Computed values

## Ge2PBr [Pmn21], two-dimensional crystal, N = 2 layers
LDA results
EA: 4.3 eV

## GeSi5 [I-4m2], neutral Ge vacancy defect, 30-atom simulation cell, Ge-rich chemical potentials
PET-MAD-S 1.6 (machine-learned potential) results
ΔEf: 3.8 eV

## ZnMn2Te3 [P-3m1], neutral Zn vacancy defect, supercell size: 24 atoms
PBE results
DOS near EF (about ±0.4 eV): 0.525 states/eV per atom
electron spin polarization in an energy window around EF: 0.88 %
M_tot per cell: 33.58 μB
largest atomic spin magnetic moment: 3.982 μB

## Al4CuRh [I422], (100) surface, 9.1 Å thin film
PBEsol results
calculated bandgap: 0.0 eV

## Ta2PdSe5, neutral Pd-on-Se antisite (next to 2 Pd and 2 Ta) in a sheet, supercell size: 32 atoms
r²SCAN results
remark: doubtful
work function: 5.0 eV

## rhombohedral tetracesium lead hexabromide
PET-OMat-S (machine-learned potential) results
E_form: -1.7 eV per atom

## β-Sn [I41/amd], (110) surface, 4.1 Å film
LDA (VWN) results
remark: doubtful: it includes the strain energy of another functional's geometry
surface formation energy: 0.6 J m-2
experimental value: Sn (I41/amd): mean surface energy 0.685 J/m² (in Sn vapour, wire stretching)

## caesium triiodide (CsI3) [Pnma], (001) surface, 15.7 Å thin film
PBEsol+D3(BJ) results
EA: 4.2 eV

## ferroelectric orthorhombic hafnium dioxide, (100) surface, 5.3 Å thin film
PBE results
EA: 3.1 eV
experimental value: HfO2 (phase not stated): electron affinity 2.7 eV

## B2 cobalt monoaluminide [Pm-3m]
PBEsol results
Poisson's ratio (Voigt–Reuss–Hill average): 0.236
vL (polycrystal): 7.529 km s⁻¹
S-wave velocity of the polycrystalline material: 4.424 km s⁻¹
θD from elastic constants: 651.7 K
experimental value: Debye temperature 630 K (calorimetric, adiabatic low-temperature calorimetry)

## 1T-SnSSe, neutral S vacancy defect, supercell size: 27 atoms
HSE06@PBE results
calculated maximum bandgap in the neighbourhood of the Fermi energy: 0.856 eV
calculated energy separation between the highest filled and lowest empty states: 0.856 eV
experimental value: SnSSe (alloy, P-3m1): band gap 1.59 eV (nanostructure, diffuse reflectance)

## delta-gallium(II) selenide [P63mc], Zn replacing Ga (site 4 of 4), 1-in-24 replacement
PBE+D3(BJ) results
a-axis length: 3.792 Å
cell parameter along the c axis: 31.40 Å
⟨dNN⟩ (dopant site, 4-fold coordination): 2.444 Å
relative change in mean atomic volume: -0.799 %